DFT results

According to SevenNet-0 (machine-learned potential), orthorhombic CrMoB2 (Amm2, #38) has an average volume per atom of 9.4 Å3/atom.

According to MS0, cubic CuIn4 (Im-3m, #229) has an average volume per atom of 23.6 Å3/atom.

According to rev-vdW-DF2, rhombohedral GeAs2Te4 (R-3m, #166) has an average volume per atom of 27.8 Å3/atom.

According to DFT-r2SCAN, VNbCN (C2/m) (at 12 GPa) has an average volume per atom of 9.7 Å3/atom.

According to DFT-PBEsol, hexagonal CaAs (P-62m, #189) (ε_[0001] = -1%, uniaxial) has an average volume per atom of 25.4 Å3/atom. As measured, unstrained CaAs (P-62m) has a volume of 26.39 Å³/atom (diffraction).

According to rev-vdW-DF2, trigonal Ti3STe5 (P3m1, #156) has an average volume per atom of 25.3 Å3/atom.

At the mBEEF level, monoclinic FePdNi (C2/m, #12) shows an average volume per atom of 12.5 Å3/atom.

At the DFT-r2SCAN level, monoclinic Ir2Ga5 (C2/c, #15) shows an average volume per atom of 16.2 Å3/atom.

According to Stillinger-Weber (force field), Hg4ZnSeTe4 (I-4m2) has an average volume per atom of 31.4 Å3/atom.

At the DFT-PBEsol level, tetragonal Lu5Se4S (I4/mmm, #139) shows an average volume per atom of 20.9 Å3/atom.

According to DFT-HSE06, trigonal LaLuAl2O6 (P-3m1, #164) (at 5 GPa) has an average volume per atom of 12.1 Å3/atom.

According to PET-OMAD-S (machine-learned potential), hexagonal La3TiSb5 (P63/mcm, #193) (ε_[11-20] = -2%, uniaxial) has an average volume per atom of 26.8 Å3/atom.